First-principles data

[DFT (r2SCAN)] Ba3Zn (No. 123): density of states N(E) averaged over approximately EF ± 0.4 eV = 1.162 states/eV per atom, highest Γ-point phonon frequency of the simulation cell = 98.36 cm⁻¹
[hybrid DFT (HSE06)] Cu7In (Fm-3m): computed energy gap = 0.0 eV
[DFT-PBEsol] In (No. 63): EPC constant λ = 1.269, electron mean free path at 300 K = 6.482 nm; vs experiment: In (I4/mmm): electron–phonon coupling constant 0.805 (inversion of superconducting tunnelling spectra)
[r²SCAN-L] WPt3Zn2 (No. 123): mean atomic volume = 15 Å³/atom
[DFT (r2SCAN)] YTeF (P4/nmm): formation energy from the elements = -2.2 eV per atom
[SG4] Ti2W3 (No. 166): softest optical mode frequency at q = 0 (negative if unstable) = 149.4 cm⁻¹
[DFT (r2SCAN)] MgCaO2 (No. 59), constrained to the MgCdO2 lattice: computed energy gap = 4.9 eV
[DFT-PBEsol] Cu2GaFeTe4 (No. 82): net magnetic moment μ = 0.5 μ_B/atom
[r²SCAN+rVV10] Li2CrOF5 (No. 8): net magnetic moment μ = 0.1 μ_B/atom
[DFT-PBEsol] MgHgZn2Se4 (No. 115): softest optical mode frequency at q = 0 (negative if unstable) = 28.80 cm⁻¹
[PET-MAD-S 1.6 (machine-learned potential)] zinc-blende BeTe, uniaxial strain ε = -0.5% along [001]: mean atomic volume = 23 Å³/atom
[DFT (r2SCAN)] Ga3AlP2As2 (P3m1), +1.6% uniaxial strain along [1-100]: mean atomic volume = 22 Å³/atom
[optPBE-vdW] PdAl2 (No. 225), under biaxial strain of +3.6% in the (001) plane, other dimensions fixed: softest optical mode frequency at q = 0 (negative if unstable) = 192.6 cm⁻¹
[rev-vdW-DF2] BSeF (No. 156): C33 = 32.84 GPa, C44 = 7.91 GPa, Poisson's ratio (Voigt–Reuss–Hill average) = 0.206
[r²SCAN+D3(BJ)] Ga4Al4TeSe7 (No. 156), uniaxial strain ε = +2% along [11-20]: lattice constant a = 3.795 Å, unit-cell edge length c = 32.55 Å, theoretical density = 4.313 g/cm³, mean distance to the closest neighbouring atom = 2.463 Å, shortest bond length from Ga to its first coordination sphere = 2.421 Å, maximum first-shell Ga–neighbour separation r_max = 2.596 Å
[Stillinger-Weber (force field)] Cd2Zn2SSe3 (No. 38): mean atomic volume = 24 Å³/atom
[DFT-PBEsol] Fe5Ni (P4/mmm), +1.5% uniaxial strain along [001] (remark: not the ground state): mean atomic volume = 11 Å³/atom
[hybrid DFT (HSE06)] Sc3In2AlN6 (No. 38): mean atomic volume = 11 Å³/atom
[Stillinger-Weber (force field)] ordered ZnSe0.5Te0.5 (No. 156): softest optical mode frequency at q = 0 (negative if unstable) = 30.78 cm⁻¹
[DFT-PBEsol] Ga6PN3Sb2 (No. 8) (remark: doubtful: the cell and its end members may not have kept one structure): formation energy referenced to the Cm phases of Ga3P2Sb and Ga3N2Sb = 143.6 meV/atom
[r²SCAN+D3(BJ)] gamma-InSe (R3m), at 4 GPa: mean atomic volume = 27 Å³/atom
[DFT-PBEsol] Hg3NCl3 (No. 6): hole eff. mass (directional harmonic avg.) = 1.190 m_0, G_Hill = 5.91 GPa, Young's modulus (Voigt–Reuss–Hill average) = 16.67 GPa, Poisson's ratio (Voigt–Reuss–Hill average) = 0.410, longitudinal sound velocity vl (polycrystalline) = 2.344 km/s
[DFT (r2SCAN)] TiW5Al2C4 (No. 156): formation energy from the elements = -0.1 eV per atom
[PBEsol on HSE06 bands with spin–orbit coupling] half-Heusler ZrPtSn, uniaxial strain ε = +3% along [001]: orientation-averaged electron mobility at 300 K = 89.31 cm² V⁻¹ s⁻¹, electron mobility parallel to the applied stress at 300 K = 96.11 cm² V⁻¹ s⁻¹, electron mobility μe at 300 K averaged over directions normal to the stress axis = 85.90 cm² V⁻¹ s⁻¹, μp at 300 K (isotropic average) = 194.3 cm² V⁻¹ s⁻¹, hole mobility parallel to the applied stress at 300 K = 166.6 cm² V⁻¹ s⁻¹, mean hole mobility transverse to the applied stress at 300 K = 208.2 cm² V⁻¹ s⁻¹
[BEEF-vdW] CuHg2InTeS3 (No. 1): formation energy from the elements = -0.3 eV per atom
[HSE12+SOC] HfIrCu (No. 63), biaxially strained by -0.8% in the (010) plane: mean atomic volume = 16 Å³/atom
[hybrid DFT (HSE06)] ZrNi2P2 (I4/mmm), +1% biaxial strain in the (100) plane: computed energy gap = 0.0 eV
[MS0] Cu2GaS3 (Cm): density of states N(E) averaged over approximately EF ± 0.4 eV = 0.502 states/eV per atom
[RPA@PBEsol] TiN (No. 189) (remark: doubtful: it includes the strain energy of another functional's geometry): formation energy from the elements = -1.3 eV per atom; vs experiment: TiN (rock-salt (B1), Fm-3m): formation enthalpy -338 kJ/mol (293 K)
[vdW-DF-cx] LiYCl4 (C2/m), +2% uniaxial strain along [010] (remark: without LO-TO splitting): highest phonon wavenumber at q = 0 (without LO–TO splitting) = 326 cm⁻¹
[DFT (LDA)] Hg2AsI2 (No. 2), at 8 gigapascals: mean atomic volume = 25 Å³/atom
[DD-RSH-CAM] spinel CdIn2O4 (Fd-3m), +2.4% biaxial strain in the (111) plane: computed minimum direct band gap = 3.506 eV